{"formula": "(100) Cd3SSe2 surface", "sg": "No. 119", "case": "film thickness 4.3 Å", "xc": "revPBE", "valence band maximum below the vacuum level [eV]": 5.62}
{"formula": "LiCl (lithium chloride)", "case": "(10-10) thin film, around 14 angstroms thick, outermost chlorine swapped out for bromine", "xc": "HSE06@PBE", "valence band maximum below the vacuum level [eV]": 7.68}
{"formula": "(010) In3PAsSb surface", "sg": "No. 8", "case": "film thickness 4.4 Å", "xc": "DFT-r2SCAN", "valence band maximum below the vacuum level [eV]": 5.29}
{"formula": "Li4NH (lithium nitride hydride)", "sg": "No. 88", "case": "(001) surface, film thickness 7.4 Å", "xc": "rSCAN", "valence band maximum below the vacuum level [eV]": 2.54}
{"formula": "In5GaTe4Se2", "case": "two-dimensional (2D) nanosheet", "xc": "DFT-PBEsol", "valence band maximum below the vacuum level [eV]": 5.50}
{"formula": "SiS2 (silicon disulfide)", "sg": "No. 137", "case": "two-dimensional (2D) nanosheet, thickness of 2 layers", "xc": "DFT (LDA)", "valence band maximum below the vacuum level [eV]": 5.74}
{"formula": "3R-WS2", "sg": "R3m", "case": "sheet, 2 layers", "xc": "DFT (LDA)", "remark": "doubtful", "valence band maximum below the vacuum level [eV]": 5.44, "observed": "WS2 (R3m): ionisation energy = 5.74 eV (film, 1 layer)"}
{"formula": "(100) Al3PAs2 surface", "sg": "No. 119", "case": "film thickness 6.0 Å", "xc": "PBEsol+D3(BJ)", "valence band maximum below the vacuum level [eV]": 5.32}
{"formula": "MnReS4", "sg": "No. 2", "case": "two-dimensional (2D) nanosheet, 1L", "xc": "PBE+D3(BJ)", "valence band maximum below the vacuum level [eV]": 5.77}
{"formula": "tetradymite-type Sb2SeTe2", "case": "two-dimensional (2D) nanosheet, thickness of 2 layers", "xc": "DFT (LDA)", "valence band maximum below the vacuum level [eV]": 5.00}
{"formula": "ordered Hf0.5Zr0.5O2", "case": "(010) thin film, around 10 Å in thickness, indices relative to the ordered structure's axes, outermost O exchanged for S", "xc": "HSE06@PBE", "valence band maximum below the vacuum level [eV]": 7.66}
{"formula": "(11-20) NaNCO surface", "sg": "No. 160", "case": "film thickness 6.9 Å", "xc": "DFT (LDA)", "valence band maximum below the vacuum level [eV]": 6.48}
{"formula": "GaP (gallium(III) phosphide)", "case": "(110) surface, film thickness 15.6 Å", "xc": "DFT-PBEsol", "valence band maximum below the vacuum level [eV]": 5.34, "observed": "ionisation energy = 6.01 eV ((110) face)"}
{"formula": "ScGe2SbSe5", "case": "two-dimensional (2D) nanosheet", "xc": "DFT-PBEsol", "remark": "doubtful", "valence band maximum below the vacuum level [eV]": 4.85}
{"formula": "TeO3", "sg": "Pnma", "case": "(100) surface, 10.6 Å film", "xc": "DFT-PBE", "valence band maximum below the vacuum level [eV]": 8.91}
{"formula": "BAs (boron arsenide)", "case": "(110) thin film, around 14 Å in thickness", "xc": "DFT-PBEsol", "valence band maximum below the vacuum level [eV]": 5.10}
{"formula": "(010) Mg2CdHgTe4 surface", "sg": "No. 8", "case": "film thickness 7.0 Å", "xc": "DFT-PBE", "valence band maximum below the vacuum level [eV]": 5.42}
{"formula": "α-germanium monoselenide", "sg": "No. 62", "case": "two-dimensional (2D) nanosheet, thickness of 3 layers", "xc": "rev-vdW-DF2", "valence band maximum below the vacuum level [eV]": 4.72, "observed": "GeSe (orthorhombic (GeS-type, Pnma)): ionisation energy = 5.47 eV (photoemission)"}
{"formula": "In2Ga2Se3Te", "sg": "No. 6", "case": "two-dimensional (2D) nanosheet, 1L", "xc": "PBEsol+D3(BJ)", "remark": "doubtful", "valence band maximum below the vacuum level [eV]": 5.23}
{"formula": "YScInN3", "sg": "Imm2", "case": "(010) surface, 4.7 Å film", "xc": "r²SCAN+rVV10", "valence band maximum below the vacuum level [eV]": 3.95}
{"formula": "(010) GeSi2N4 surface", "sg": "No. 11", "case": "film thickness 4.4 Å", "xc": "PBE0@PBE", "valence band maximum below the vacuum level [eV]": 7.16}
{"formula": "SnPtS4", "sg": "No. 10", "case": "two-dimensional (2D) nanosheet, 1L", "xc": "PBE+D3(BJ)", "valence band maximum below the vacuum level [eV]": 6.06}
{"formula": "BiSbTe3", "case": "sheet", "xc": "PBE+rVV10L", "valence band maximum below the vacuum level [eV]": 5.12}
{"formula": "BiVO4 (BVO)", "sg": "No. 125", "case": "(100) surface, film thickness 8.4 Å", "xc": "DFT-PBEsol", "valence band maximum below the vacuum level [eV]": 6.96}